First-principles data

PW91 predicts that tetragonal lithium gallate [P4/mmm, #123] (under uniaxial strain of +1.6% in the [001] direction) has a calculated band gap of 1.24 eV. When unstrained LiGaO2 (orthorhombic, Pna21) is measured, the band gap is 5.6 eV. DFT-PBEsol predicts that tetragonal LaLuGa2O6 (lanthanum lutetium gallium oxide) [I-42m, #121] has a calculated band gap of 3.84 eV. LAK gives trigonal ordered Cd0.5Zn0.5S0.5Se0.5 [P3m1, #156] a calculated band gap of 1.58 eV. When Cd0.5Zn0.5S0.5Se0.5 (wurtzite, P63mc) is measured, the band gap is 2.45 eV (film, 300 K, optical transmission). DFT (LDA) predicts that LaBiAl2O6 [R32] (+2% biaxial strain in the (0001) plane) has a calculated band gap of 2.54 eV. HSE06@PBE gives hexagonal BaSnGe3O9 [P-6c2, #188] (at 16 GPa) a calculated band gap of 5.46 eV. DFT-PBE gives monoclinic ordered Cd0.5Hg0.5WO4 [P2, #3] a calculated band gap of 2.34 eV. HSE06@PBE gives trigonal BaCa2F6 (barium calcium fluoride) [P-3m1, #164] a calculated band gap of 8.83 eV. GW (G0W0 from PBE) gives tetragonal LaInV2O8 (lanthanum indium vanadium oxide) [I-4m2, #119] a calculated band gap of 4.01 eV. r2SCANh gives tetragonal ordered In0.5Ga0.5N [P-4m2, #115] a calculated band gap of 1.32 eV. Experiment gives In0.5Ga0.5N (alloy, wurtzite, P63mc) a band gap of 1.75 eV (film, 295 K, optical absorption). DFT-PBE predicts that Ni2AgCuAl2 [Amm2] (+2.4% biaxial strain in the (001) plane) has a calculated band gap of 0.00 eV. r2SCAN+rVV10 predicts that tetragonal ordered SrZr0.5Ti0.5O3 [I4/m, #87] has a calculated band gap of 3.00 eV. DFT-PBE gives Cr3Si-type Mo3Os (+2.4% (001) biaxial strain) a calculated band gap of 0.00 eV. As measured, unstrained Mo3Os (A15, Pm-3n) has a band gap of 0 eV (a metal, no gap).